DFT results

formula & space group & method & calculated band gap [eV] & measured \\
\hline
triclinic HNa$_2$P$_3$ & P-1, no. 2 & HSE06 hybrid DFT & 1.56 & - \\
trigonal ordered Li$_2$Hf$_{0.75}$Ti$_{0.25}$N$_2$ & P3m1, no. 156 & HSE06 hybrid DFT & 2.41 & - \\
InB4O6 & R-3 & r2SCAN meta-GGA & 2.48 & - \\
YSn2O3Cl & P4/nmm & HSE06 hybrid DFT & 1.68 & - \\
orthorhombic lithium gallate (LiGaO$_2$) & Pnma, no. 62 & DD-RSH-CAM with spin-orbit coupling & 6.99 & LiGaO2 (Pna21): optical gap = 5.6 eV (at an unstated temperature, on a sample made by ion exchange) \\
orthorhombic As$_2$CuLiSr$_2$ & Pmmn, no. 59 & DD-RSH-CAM with spin-orbit coupling & 1.23 & - \\
rhombohedral La$_2$O$_5$Th & R-3m, no. 166 & HSE06 hybrid DFT & 5.56 & - \\
rhombohedral Al$_7$Sb$_3$Te$_7$ & R3, no. 146 & HSE06 hybrid DFT & 2.42 & - \\
RbLaZrO4 & P-421m & HSE06 hybrid DFT & 5.05 & - \\
triclinic Al$_7$As$_7$Ga$_6$MoOSb$_6$ & P1, no. 1 & r²SCANh & 0.69 & - \\
monoclinic AgO$_6$Si$_2$Tl & C2/c, no. 15 & HSE06 hybrid DFT & 2.40 & - \\
orthorhombic BaS$_4$W & Pnna, no. 52 & r2SCAN meta-GGA & 1.79 & - \\
CsSe4S5 & P-1 & HSE06 hybrid DFT & 1.98 & - \\
hexagonal In$_3$K$_3$Rh$_9$Sn$_8$ & P-6m2, no. 187 & r²SCAN+rVV10 & 0.00 & - \\
trigonal B$_2$CuNi$_2$ & P-3m1, no. 164 & r2SCAN meta-GGA & 0.00 & - \\
monoclinic GaGePd$_2$ & P2$_1$/m, no. 11 & r2SCAN meta-GGA & 0.00 & - \\
MgAl2Si10O24 & P1 & HSE06 hybrid DFT & 5.83 & - \\
Mg2S2Br3 & P-1 & HSE06 hybrid DFT & 3.10 & - \\
CsKIn2F6 & P21/m & r²SCAN+rVV10 & 3.71 & - \\
tetragonal O$_4$Se$_6$Si$_5$ & I-4, no. 82 & HSE06 hybrid DFT & 3.69 & - \\
FeSc2AlO6 & R3 & HSE06 hybrid DFT & 3.90 & - \\
triclinic Ag$_5$BiCs$_{12}$CuTe$_{24}$V$_5$ & P1, no. 1 & r²SCAN+rVV10 & 0.79 & - \\
rhombohedral Li$_2$O$_6$RbSc$_3$ & R3m, no. 160 & HSE06 hybrid DFT & 5.24 & - \\
triclinic Cs$_2$F$_5$O$_2$Ta & P1, no. 1 & r²SCAN+rVV10 & 4.10 & - \\